Simulation summary

Formula	Symmetry	System	lab value	Method	Remark	Result
ordered Ge0.5Si0.5O2	No. 113	under uniaxial strain of +1.5% in the [001] direction, other dimensions fixed	-	rigid-ion Morse (force field)	-	energy relative to the unstrained structure 3.531 meV per atom; σ (uniaxial, tension positive) 8.336 GPa
Ag2InSn	No. 65	under biaxial strain of +2% in the (010) plane, other dimensions fixed	-	r2SCAN meta-GGA	-	mean Fermi velocity ⟨vF⟩ 11.64 10⁵ m/s; energy relative to the unstrained structure 7.390 meV per atom; mean in-plane stress (negative in compression) 2.737 GPa
PbSi3C4	No. 156	uniaxial [11-20] strain of -0.75%	-	GFN1-xTB (tight binding)	without LO-TO splitting	ω_max(Γ) 861 1/cm
LiCdF3	Pm-3m	-	-	SevenNet-0 (machine-learned potential)	without LO-TO splitting	ω_max(Γ) 437 1/cm
ordered Ge0.5Sn0.5O2	No. 65	-	-	rigid-ion Morse (force field)	-	cell volume per atom 10.6 Å^3/atom
Sr2FeBiO6	No. 123	-	-	HSEsol	-	net magnetic moment μ 0.48 Bohr magnetons per atom
Hf4PtZn	No. 12	cell parameters taken from Hf4PtCd	-	DFT (PBE)	-	density of electronic states g(E) within roughly 0.2 eV on either side of the Fermi level 0.647 states/eV per atom
rutile-type zirconium dioxide	-	-	ZrO2 (monoclinic, P21/c): formation enthalpy -258.5 kcal/mol (298 K)	DFT (PBEsol)	-	enthalpy of formation -3.48 eV atom⁻¹
gold (Au)	-	uniaxial [001] strain of -1.6%	-	r2SCAN+D3(BJ)	-	density of electronic states g(E) within roughly 0.2 eV on either side of the Fermi level 0.267 states/eV per atom; mean Fermi velocity ⟨vF⟩ 14.35 10⁵ m/s; energy relative to the unstrained structure 0.654 meV per atom; σ (uniaxial, tension positive) -0.670 GPa
B2 TiRu	Pm-3m	-	volume 14.47 Å³/atom (diffraction)	DFT (PBEsol)	-	cell volume per atom 14.1 Å^3/atom
ordered Ca0.5Ba0.5O2	No. 14	-	-	DFT (PBEsol)	-	electron band mass 0.84 m_0
cubic Laves phase LuAl2	-	-	-	DFT (PBEsol)	without LO-TO splitting	ω_max(Γ) 428 1/cm